SnInAg in Pmc21, No. 26; PBEsol; energy of formation: -0.01 eV/atom
Cu2GeS2Se in Imm2; HSE06 (remark: doubtful); theoretical band gap: 0.75 eV
TeSe5 in C2, No. 5; PET-OMAD-S (machine-learned potential); volume: 25.3 Å³/atom
Ga3TeSe2 in Cm, No. 8; rVV10; volume: 27.7 Å³/atom
CuCdAlTe3 in Cm; r2SCAN; volume: 29.8 Å³/atom
Ni2ZrSi2 in I4/mmm, No. 139, +2.4% biaxial strain in the (001) plane; r2SCAN; volume: 13.9 Å³/atom; vs lab value: unstrained Ni2ZrSi2 (I4/mmm): volume = 13.61 Å³/atom (diffraction)
AuAlSe2O8 in C2/m; PBEsol (remark: without LO-TO splitting); top optical phonon: 922 cm-1
1T-tin(IV) selenide; r²SCAN+D3(BJ); volume: 26.3 Å³/atom; vs lab value: volume = 25.73 Å³/atom (diffraction)
CuNiRu in P3m1, No. 156; r2SCAN; volume: 12.0 Å³/atom
Al2Se5 in C2/m, -2% uniaxial strain along [010]; r²SCAN+D3(BJ); lowest optical phonon at the zone centre (negative if imaginary): -33.20 cm⁻¹
SiCl3 in R-3, No. 148, at 6 GPa; HSE06+D3; change in volume: -29.54 %
PdPtFe2 in Cmmm, No. 65; r2SCAN; bulk modulus: 198 GPa
Cu2CaSe2 in P-3m1, No. 164; GAM; volume: 21.6 Å³/atom
Mg2CdPd3Zn2 in Immm; r2SCAN; mean distance from Cd to its 12 nearest neighbours: 2.858 Å
Ga5P4As in Imm2, No. 44; r2SCAN; lowest optical phonon at the zone centre (negative if imaginary): 77.88 cm⁻¹; mean lattice thermal conductivity at 300 K: 48.27 W/(m K); mean lattice thermal conductivity at 300 K with a single isotope of each element: 50.31 W/(m K)
PtBaTl2O4 in I-4m2, No. 119; HSE06; lowest optical phonon at the zone centre (negative if imaginary): -101.0 cm⁻¹
Mo3SnS6Se2 in P3m1; GFN1-xTB (tight binding) (remark: doubtful: it relaxed to a cell whose proportions differ from the given one's by over 8%); volume: 18.0 Å³/atom
BaSiTeO6 in P-6c2, No. 188; HSE06; theoretical smallest direct gap: 5.524 eV
BiCdRbI6 in P312, No. 149, at 6 GPa; r2SCAN (remark: without LO-TO splitting); top optical phonon: 159 cm-1
ZnSnP2 (zinc tin diphosphide) in P-4m2, No. 115, -1% biaxial strain in the (001) plane; HSEsol; theoretical smallest direct gap: 1.364 eV; vs lab value: ZnSnP2 (chalcopyrite, I-42d): band gap = 1.45 eV (300 K, direct, undoped)
Cd2Rb2F4BrCl in I4mm, No. 107; HSE06; theoretical smallest direct gap: 4.531 eV
AuCuPd2Sc2 in Amm2, No. 38, on the lattice of Sc2Pd2AgAu; PET-MAD-S 1.6 (machine-learned potential); lowest optical phonon at the zone centre (negative if imaginary): 29.69 cm⁻¹
MnAl2 in P6/mmm; PBEsol (remark: not the ground state); density of states within about 0.4 eV of the Fermi level: 0.741 states/eV per atom; spin polarisation near the Fermi level: -13.99 %; highest zone-centre vibration of the computed cell: 458.2 cm⁻¹; largest spin moment on one atom: 1.709 μB
Ga3NP2 in I-4m2, No. 119, -3% uniaxial strain along [001]; PBEsol; theoretical band gap: 0.41 eV
MoTi2Nb in Fm-3m, No. 225; WC; density of states within about 0.2 eV of the Fermi level: 1.874 states/eV per atom; mean Fermi velocity: 3.881 10⁵ m/s
In2Ga4AsP3Bi2 in C2, No. 5; PET-OMAD-S (machine-learned potential); elastic Debye temperature: 221.4 K
Nb2BP in P63/mmc, No. 194; HSE06; bulk modulus: 226 GPa
Cu2GeSTe2 in Imm2, -1.5% uniaxial strain along [001]; r2SCAN; lattice constant a: 4.212 Å; lattice constant b: 12.30 Å; lattice constant c: 5.484 Å; density: 5.695 g/cm³; mean distance to the nearest neighbour: 2.383 Å; shortest distance from Cu to its first shell of neighbours: 2.260 Å
Zn2SrF6 in C2/m, No. 12; MS0 (remark: doubtful: it includes the strain energy of another functional's geometry); energy of formation: -2.85 eV/atom
rock-salt tin(II) selenide; rVV10; theoretical band gap: 0.00 eV; vs lab value: SnSe (orthorhombic GeS type, Pnma): band gap = 0.9 eV
VWS2Te2 in P-6m2; HSE06 (remark: doubtful: it includes the strain energy of another functional's geometry); energy of formation: -0.53 eV/atom
InAuI2 in C2/m; r2SCAN; lattice constant a: 10.64 Å; lattice constant b: 6.165 Å; lattice constant c: 5.871 Å; density: 5.831 g/cm³; mean distance to the nearest neighbour: 2.683 Å; β of the conventional cell: 123.2 °